When CGeSi6 [No. 160] is calculated with SevenNet-0 (machine-learned potential) (remark: without LO-TO splitting), the highest Γ-point phonon frequency is 610 1/cm. When Al2Fe3Si [No. 123] is calculated with SevenNet-0 (machine-learned potential), the V/N is 11.5 Å^3/atom. When LiAlS2 [R-3m] is calculated with r²SCAN+D4, the V/N is 19.3 Å^3/atom. When Ga3Mg2SiY6 [No. 107] (ε_biax = -2.4% in the (001) plane, all other strains zero) is calculated with HSE06, the calculated band gap Eg is 0.00 eV. When SnTe5Zn4 [No. 166] is calculated with HISS+SOC, the calculated band gap Eg is 0.00 eV. We ran r2SCAN on ilmenite-type ZnGeO3 [R-3] (remark: without LO-TO splitting) and found that its highest Γ-point phonon frequency is 708 1/cm. We ran r2SCAN on Nb [Pm-3n] and found that its ρ is 8.335 g cm⁻³, its mean nearest-neighbor separation is 2.723 Å, its cell length a is 5.290 Å and its mean radius of the first coordination shell around the niobium site is 3.048 Å. In the lab, Nb (bcc, Im-3m) shows a density of 8.58 g/cm³. We ran MACE-MPA-0 (machine-learned potential) on PbSe5Sr4 [No. 87] and found that its E_form is -1.78 eV per atom. When C2NbTa [No. 160] is calculated with HSE06, the V/N is 11.2 Å^3/atom. We ran PBEsol on alpha-cristobalite SiO2 [P41212] (-0.5% biaxial strain in the (001) plane) and found that its V/N is 14.8 Å^3/atom. In the lab, unstrained SiO2 (P41212) shows a volume of 14.36 Å³/atom (301 K, diffraction). When Al4InP5 [No. 8] is calculated with MS-B86bl, the V/N is 21.8 Å^3/atom. When Al3Ge [No. 221] is calculated with PBEsol+D3(BJ) (remark: doubtful), the avg. Fermi velocity vF is 10.03 10⁵ m/s.